## monoclinic ZrHfS$_3$Se (space group Cm)
HSE06+D3(BJ) results
remark: doubtful: it includes the strain energy of another functional's geometry
enthalpy of formation: -1.8 eV per atom

## monoclinic Cs$_5$KH$_4$F$_2$ (space group C2/m)
DFT (PBEsol) results
enthalpy of formation: -1.0 eV per atom

## tetragonal Zr$_3$Pd$_5$ (space group P4/mmm)
DFT (PBEsol) results
enthalpy of formation: -0.8 eV per atom

## rhombohedral BiSb$_2$Te$_4$ (space group R$\bar{3}$m)
rVV10 results
enthalpy of formation: -0.1 eV per atom

## monoclinic NbSe$_2$Br$_2$ (space group C2/m)
PET-OMAD-S+D3(BJ) (machine-learned potential) results
remark: doubtful: it relaxed to a cell whose proportions differ from the given one's by over 8%
enthalpy of formation: -0.9 eV per atom

## Ta3NbSn2O12 (space group P1)
HSE06 hybrid DFT results
enthalpy of formation: -2.5 eV per atom

## Bi2OSF2 (space group Pmc21)
r2SCAN meta-GGA results
enthalpy of formation: -1.6 eV per atom

## cubic Ag$_{12}$InAu$_3$ (space group Im$\bar{3}$m)
DFT (PBEsol) results
enthalpy of formation: -0.1 eV per atom

## rhombohedral Nb$_3$WS$_8$ (space group R$\bar{3}$m)
SCAN+rVV10 results
remark: doubtful: it includes the strain energy of another functional's geometry
enthalpy of formation: -1.0 eV per atom

## hexagonal Ca$_3$PtGa$_3$Sn$_2$ (space group P$\bar{6}$2m)
r²SCAN+SOC results
remark: doubtful: it includes the strain energy of another functional's geometry
enthalpy of formation: -0.7 eV per atom

## Hf2ZrTiIr8Zn4 (space group Imm2)
TM results
remark: doubtful: it includes the strain energy of another functional's geometry
enthalpy of formation: -0.6 eV per atom

## hexagonal HfMn$_2$ (space group P6$_3$/mmc)
r2SCAN meta-GGA results
remark: doubtful
enthalpy of formation: -0.1 eV per atom
experiment: formation enthalpy = -60.9 kJ/mol, or -0.2104 eV/atom (powder, high-temperature direct synthesis calorimetry)